First-principles data

| Compound | Symmetry | System | Method | Remark | Result | experiment |
|---|---|---|---|---|---|---|
| Ge3N4 (germanium nitride) | I-43d | - | PBEsol | - | mean electron effective mass 0.21 m_e | - |
| LaYO3 (lanthanum yttrium oxide) | P3m1 | pressure: 7.5 GPa | GW (G0W0@PBE) | - | computed band gap 5.7 eV | - |
| ZrTe2 (zirconium ditelluride) | P-3m1 | - | LDA | - | volume 29 Å³/atom | - |
| Gd2O3 (gadolinia) | P-4m2 | - | SevenNet-l3i5 (machine-learned potential) | without LO-TO splitting | highest zone-center phonon frequency 528 cm-1 | Gd2O3 (Ia-3): highest zone-centre phonon 569 cm⁻¹ (powder, Raman) |
| InSbTe3 | P-1 | - | PBEsol+D3(BJ) | - | computed band gap 0.0 eV | - |
| IrPd2NiGe2 | P-4m2 | -0.8% uniaxial deformation along [001] | LDA | - | density of states within about 0.2 eV of the Fermi level 0.393 states/eV per atom | - |
| Cu2CdSnO4 | P-3m1 | +0.5% biaxial strain in the (10-10) plane | PBEsol | - | lattice constant c 11.55 Å; density 6.032 g/cm³; mean distance to the nearest neighbour 1.902 Å; shortest distance from Cd to its first shell of neighbours 2.268 Å; longest distance from Cd to its first shell of neighbours 2.277 Å; strain normal to the (10-10) plane -0.608 % | - |
| GeSiO4 | F-43m | - | SevenNet-l3i5 (machine-learned potential) | - | volume 19 Å³/atom | - |
| Be (beryllium) | P63/mmc | -1.6% equibiaxial strain in (0001) | PBEsol | - | strain normal to the (0001) plane 0.086 % | - |
| Hf3ZrV2 | Fd-3m | - | PBE | - | volume 19 Å³/atom | - |
| AlBSb2 | Amm2 | - | LDA | - | formation energy 0.7 eV/atom | - |
| TiHf | Pmm2 | - | BLYP | - | volume 20 Å³/atom | - |
| Ga2NP | Cm | +2% strain along [100], no Poisson relaxation | PBEsol | - | mean distance to the nearest neighbour 2.070 Å; shortest distance from P to its first shell of neighbours 2.286 Å; longest distance from P to its first shell of neighbours 2.450 Å | - |
| Nb3VC3Si | P3m1 | - | MACE-MPA-0 (machine-learned potential) | - | volume 12 Å³/atom | - |
| Sn2SSe3 | P-6m2 | - | PBE | doubtful: it includes the strain energy of another functional's geometry | formation energy -0.1 eV/atom | - |
| Ca2BiNbO6 | Pmm2 | - | SevenNet-l3i5 (machine-learned potential) | - | formation energy -2.3 eV/atom | - |
| CuAu-ordered InGaSb2 | - | -2% equibiaxial strain in (001) | LDA | - | lowest optical phonon at the zone centre (negative if imaginary) 39.37 cm⁻¹ | - |
| TlGaAlSb3 | P3m1 | - | PW91 | doubtful | density of states within about 0.2 eV of the Fermi level 0.040 states/eV per atom | - |
| ZnPdO2 | Pmna | -1% equibiaxial strain in (010) | PBE | - | hole mass (harmonic mean over directions) 1.252 m_e; energy relative to the unstrained cell 1.389 meV/atom; mean in-plane stress, positive in tension -1.701 GPa | - |
| NbCo | Pm-3m | - | r2SCAN | - | volume 15 Å³/atom | - |
| Mg4NSbBr2 | I-4m2 | - | PBEsol | - | formation energy -0.7 eV/atom | - |
| Ag4OS | P-43m | - | PBEsol | without LO-TO splitting | highest zone-center phonon frequency 515 cm-1 | - |
| NiCoAl | F-43m | -2.25% equibiaxial strain in (001) | PET-OMat-S (machine-learned potential) | - | energy relative to the unstrained cell 5.808 meV/atom; mean in-plane stress, positive in tension -2.873 GPa | - |
| Pt3Pd | Cmmm | - | LDA | - | density of states within about 0.2 eV of the Fermi level 1.808 states/eV per atom | - |
| Zn2CdS3 | Cmc21 | - | PBE | - | volume 22 Å³/atom | - |
| Ta5B2Si | I4/mcm | same cell size and shape as V5B2Si | PBEsol | - | density of states within about 0.4 eV of the Fermi level 0.346 states/eV per atom | - |
| β-tin nitride | - | - | PBEsol | - | elastic constant C44 33.39 GPa; Poisson's ratio (Hill average) 0.371; Vickers hardness (empirical estimate) 4.854 GPa; longitudinal speed of sound in a polycrystal 5.151 km/s; transverse speed of sound in a polycrystal 2.334 km/s; elastic Debye temperature 307.3 K | Sn3N4 (γ, spinel, Fd-3m): Vickers hardness 11 GPa |
| CdSnSe2 | P-6m2 | - | r²SCAN+rVV10 | - | density of states within about 0.2 eV of the Fermi level 0.197 states/eV per atom | - |
| Au3Ag3Sn2 | Pmm2 | +0.8% uniaxial strain along [010] | PBEsol | doubtful | density of states within about 0.2 eV of the Fermi level 0.307 states/eV per atom | - |
| H2FeO2 | - | sheet, -1% biaxial strain in its plane | PBEsol | - | net magnetic moment 0.8 μB/atom | - |
| TlGaS2 (thallium gallium disulfide) | P3m1 | - | PBE+D3(BJ) | - | formation energy -0.4 eV/atom | - |
| zinc blende SiGe | - | - | HSE06 | - | computed band gap 1.2 eV | Si0.5Ge0.5 (alloy, amorphous): optical gap 1.45 eV (film, hydrogenated a-Si,Ge:H, about 50 at.% Ge, glow discharge, Tauc plot) |